Simulation summary

1. ordered ZnS₀.₈Se₀.₂ (R3m, #160): revPBE0 calculated minimum direct band gap 3.366 eV
2. ordered In₀.₅Al₀.₅N (R3m, #160): DFT-LDA calculated minimum direct band gap 0.872 eV [measured: In0.5Al0.5N (alloy, wurtzite, P63mc): optical gap 2.56 eV (film, sputtered on sapphire, degenerate n-type 10^20-10^21 cm-3, Burstein-Moss shifted)]
3. B1 YN, +2.4% shear, axes [001] and [110]: M08-HX calculated minimum direct band gap 3.877 eV [measured: unstrained YN (Fm-3m): smallest direct gap 1.45 eV (powder, optical absorption edge)]
4. Rb₂Cd₂SnTe₄ (C2/m, #12), using the Cs₂Cd₂SnTe₄ cell parameters: PBE0 calculated minimum direct band gap 2.530 eV
5. BaMgAg₂V₂O₈ (P3̄, #147), under uniaxial strain of +0.75% in the [11̄00] direction: HSE12s calculated minimum direct band gap 5.076 eV, E_strain 0.245 meV atom⁻¹, axial stress under uniaxial loading (tensile positive) 0.769 GPa
6. AuAgCl₆ (R3̄, #148): PBEsol+D3(BJ)-ATM calculated minimum direct band gap 0.306 eV
7. Sc3Al2N5 (R-3m): WC calculated minimum direct band gap 1.452 eV
8. ordered Cd₀.₄Hg₀.₆S₀.₆Se₀.₄ (Imm2, #44), (001)-plane biaxial strain: +1.2%: HSE12s calculated minimum direct band gap 0.832 eV, E_strain 1.167 meV atom⁻¹, mean in-plane stress (negative in compression) 0.573 GPa
9. ordered Mg₀.₅Zn₀.₅In₂O₄ (R3m, #160): DD-r²SCANH calculated minimum direct band gap 3.867 eV
10. ordered Rb₀.₅K₀.₅F (Fm3̄m, #225): SOGGA calculated minimum direct band gap 6.370 eV
11. ZrSiC₂ (Cm, #8): HSE06 hybrid DFT calculated minimum direct band gap 1.087 eV
12. BaSrMgAs₂ (Cmc2₁, #36), at 2 GPa: SG4 calculated minimum direct band gap 0.927 eV